Simulation summary

With r²SCAN, we obtain for IrRu2LaB2 (space group Cmmm, no. 65) a G-modulus of 119 GPa and a modulus of elasticity in tension of 304 GPa. Calculations on the (10-2) surface of SrPbLuTaO6 (space group P21) with r²SCAN (remark: perhaps lowered by a distortion) yield a γ_surf of 1.2 J/m^2. Calculations on the (100) surface plane of A15 IrMo3 with r²SCAN yield an E_vac − EF of 4.5 eV. Calculations on Pt3SnO8 (space group P21/c) (temperature: 900, bands: hse06, carriers: electrons, doping: 19) with strained cells' stresses (r2SCAN) yield a P-wave modulus M as provided to AMSET of 351 GPa. With r2SCAN+rVV10, we obtain for the (110) surface plane of B2P2H7F3 (space group P1, no. 1) a γ_surf of 0.1 J/m^2. With HSE06, we obtain for Ba4PdP2 (space group I-42d) a computed VBM–CBM gap of 1.0 eV. With r²SCAN, we obtain for the (001) surface plane of Zr2HfO (space group Pnna, no. 52) an E_vac − EF of 3.0 eV. With a learned potential, quasi-harmonic to first order, on a structure that the potential relaxed and DFT didn't, we obtain for MgRb6F8 (space group Fm-3m, no. 225) an αL (directional avg., 300 K, ML potential) of 25.2 ppm/°C, a Grüneisen γ (300 K, ML potential) of 1.37, a MLIP-predicted isochoric thermal pressure coefficient at room temperature of 2.45 MPa/K, a lattice thermal expansion coefficient (1/a)(da/dT) at room temperature with an ML potential of 25.2 ppm/°C, a b-axis CTE at room temperature (ML potential) of 25.2 ppm/°C and a MLIP-predicted c-axis CTE at room temperature of 25.2 ppm/°C. With Boltzmann equation in r2SCAN+rVV10, we obtain for VMg3S4 (space group Pm-3m, no. 221) (temperature: 300) an average phonon linewidth-to-frequency ratio at room temperature from the Boltzmann transport equation with r2SCAN of 0.99 % and an off-diagonal share of the lattice thermal conductivity at room temperature from r2SCAN Boltzmann transport of 1.95 %. With r²SCAN, we obtain for Ga4TiO8 (space group C2/m) an atomic volume of 11 Å3/atom. Calculations on TaCrO4 (space group P42/n, no. 86) with r2SCAN+U yield a computed Eg^dir of 2.51 eV. As measured, TaCrO4 (alloy, P42/mnm) has a band gap of 2.82 eV (UV-vis diffuse reflectance). Calculations on MgZr2H6 (space group P-3m1) (spin-orbit: if heavy) with phonons alone in r2SCAN, at 300 K yield a r2SCAN electron-phonon resistivity at room temperature, SOC-corrected where applicable of 18.09 μΩ-cm and an electron λ_mfp (300 K, r2SCAN, any SOC correction applied) of 12.0 nm.